First-principles data

Co1 Te1 Y1 (space group F-43m) by r2SCAN => V/N 20.5 Å^3/atom
Al4 Sc3 Se1 (space group P4/mmm), spin-orbit: if heavy by r2SCAN => electrical resistivity due to phonon scattering at 300 K along the least resistive direction 19.80 micro-ohm cm, maximum-to-minimum directional resistivity ratio 1.23, phonon-limited resistivity at 77 K from the Ziman formula (r2SCAN, including any spin-orbit correction) 2.40 micro-ohm cm, d ln ρ_e-ph/dT at T = 300 K (r2SCAN, SOC-corrected where applicable) 0.388 % per K, Drude relaxation time at 300 K (r2SCAN, with any spin-orbit correction) 18.7 fs, plasma frequency (r2SCAN, with any SOC correction) 3.52 eV
F2 Ni4 O8 P1 V1 (space group P2_1/c) by r2SCAN+U (remark: the magnetic order is undecided) => magnetic moment per atom 0.00 Bohr magnetons per atom
Be3 Mg1 Te8 Zn4 (space group P-4) by r2SCAN => D_calc 5.16 g/cm^3, energy relative to competing phases 25 meV/atom, cohesive energy per atom 2.89 eV/atom
NaInBiSb3 (space group Pnma), temperature: 600, bands: hse06, doping: 19 by Boltzmann transport at a constant relaxation time (r2SCAN's bands fitted to HSE06's, with spin-orbit coupling) => thermoelectric power from the band structure alone for 10¹⁹ electrons/cm³ at 600 K -316 μV K⁻¹, conductivity effective mass m*_c for 10¹⁹ cm⁻³ n-type doping at 600 K 0.30 m₀, N_v*K* for 10¹⁹ electrons/cm³ at T = 600 K 2.9, n-type PF_max (600 K, τ = 10 fs) 22.1 μW/(cm K²), (S²σ)_max for electron doping along the highest-PF axis (CRTA, τ = 10 fs, T = 600 K) 43.9 μW/(cm K²), ratio of the maximum n-type power factor along the best axis to the worst-axis power factor at the same carrier concentration and 600 K 14.9
Mo1 Se2 Te2 W1 (space group P-6m2) by HSE06+D3 => V/N 20.9 Å^3/atom
Nb1 O3 Rb1 (space group Fd-3m) by r2SCAN => V/N 15.3 Å^3/atom [measured: Nb1 O3 Rb1 (P-1): volume 17.27 Å³/atom (diffraction)]
YRuIrSn (space group F-43m) by PBEsol => formation enthalpy -0.48 eV/atom
Ag1 As1 Cu1 P3 (space group P2_1/c) by HSE06 => computed band-gap energy 1.00 eV
(0001) Mn2 Ni1 O6 Pb1 surface (space group R-3) by r2SCAN => surface energy σ 0.03 J/m^2
Li1 Po4 Te3 (space group P4/nmm) by r2SCAN+rVV10 => formation enthalpy -0.16 eV/atom
Cs2 F6 Ga1 K1 (space group Fm-3m), temperature: 300 by Boltzmann equation in PET-MAD, on a structure that the potential relaxed and DFT didn't => proportion of lattice thermal conductivity due to interband phonon tunnelling at 300 K (Boltzmann transport, machine-learned interatomic potential) 10.69 %, MLIP-BTE ratio of four-phonon to total scattering for heat-conducting modes at T = 300 K 30.8 %, MLIP-BTE mean free path Λ_50 at 50% thermal conductivity accumulation at 300 K 11.1 nm, lattice thermal conductivity along the a axis at 300 K from the Boltzmann transport equation with a machine learning interatomic potential 1.40 W/(m K), κ_ph,b (300 K, MLIP + BTE) 1.40 W/(m K), κ_L along c at 300 K (MLIP-BTE) 1.40 W/(m K)
zircon-type YAsO4 (space group I41/amd) by r2SCAN => G-modulus 60 GPa, E-modulus 157 GPa
SrMg(TeO3)2 (space group Pnma) by Slack's formula on r2SCAN's elastic constants => lattice thermal conductivity at 300 K from the Slack model 0.7 W/(m K)
Au3 Cs1 S2 (space group P-3m1), temperature: 900, bands: hse06, carriers: holes, doping: 19 by derived from AMSET without the carriers' screening of phonons (r2SCAN's bands fitted to HSE06's, with spin-orbit coupling), and from the phonons' Boltzmann equation (r2SCAN) => dimensionless figure of merit at 900 K, optimized over hole concentration, with the phonon thermal conductivity scaled from 300 K 1.38
α-V2O5 (space group Pmmn) by r2SCAN+D4 => V/N 12.5 Å^3/atom [measured: volume 12.80 Å³/atom (292 K, diffraction)]
Mn2 N1 Os1 (space group P-6m2) by r2SCAN => D_calc 11.92 g/cm^3, energy relative to competing phases 177 meV/atom, cohesive energy per atom 5.06 eV/atom, electronic density of states at the Fermi level N(E_F) 0.57 per eV per atom
Hf1 Mg1 S3 (space group R-3) by r2SCAN+rVV10 => magnetic moment per atom 0.00 Bohr magnetons per atom
Co1 Ge1 Na1 O4 (space group P2_1/m), temperature: 300 by r2SCAN => LTC in the direction of easiest heat flow at 300 K from the phonon Boltzmann equation at the r2SCAN level 20.17 W/(m K), lattice contribution to the thermal conductivity at 300 K (directional average, single isotope per element, r2SCAN + BTE) 14.60 W/(m K), four-phonon contribution to the total scattering rate of heat-carrying phonons at 300 K (BTE, r2SCAN) 11.9 %, phonon MFP at 50% of cumulative κ_L at 300 K from the Boltzmann transport equation with r2SCAN 29.0 nm, κ_lat along the a axis at 300 K from the phonon Boltzmann equation in r2SCAN 19.75 W/(m K), phonon thermal conductivity along b at 300 K from r²SCAN Boltzmann transport calculations 20.17 W/(m K)
Zr2Co2SnTe (space group P-4m2) by HSE06 => computed E_g^dir 1.40 eV
Ag3 Hg2 In1 (space group P2/c) by PBEsol => formation enthalpy -0.02 eV/atom
Bi2 O7 Ti2 (space group P3_1) by r2SCANh => magnetic moment per atom 0.00 Bohr magnetons per atom
Cd1 Ni1 (space group P4/mmm) by r2SCAN => bulk modulus B 131 GPa
Al2 Be1 O9 Ta2 (space group R-3c) by HSE06 => magnetic moment per atom 0.00 Bohr magnetons per atom
AgZn3 (space group P-4m2), (001) surface by r2SCAN => surface energy σ 0.98 J/m^2
Ga3 In1 N4 (space group P6_3mc) by a model fitted to full electron-phonon transport (PBEsol, on bands fitted to HSE06's) => n-type PF_max (averaged over directions, model fitted to full electron-phonon matrix elements) 17 μW/(cm K²)
rutile-type CrO2, double counting: following, bands: r2scan, kelvin: 600 by r2SCAN+DMFT at 600 K => sensitivity of the electrical resistivity to a factor-of-ten decrease in the assumed scattering rate 7 %, DMFT power factor in the paramagnetic state at 600 K 0.3 μW/(cm K²), κ_e(600 K) from paramagnetic DMFT 3.0 W/(m K)
(011) Ca2 Nb1 O4 surface (space group Pbam) by r2SCAN => surface energy σ 0.96 J/m^2
Bi1 La2 O2 (space group Ibam) by r2SCAN => magnetic moment per atom 0.00 Bohr magnetons per atom
(0001) Rb1 S2 Ta1 surface (space group P6_3/mmc) by r2SCAN => vacuum work function 2.11 eV
Ca1 N3 Zr2 (space group P-3m1) by r2SCAN, from the optical spectrum => ħω_p (Drude) 4.29 eV
Ca3 Nd1 O4 (space group R-3m) by r2SCAN => G-modulus 81 GPa, E-modulus 200 GPa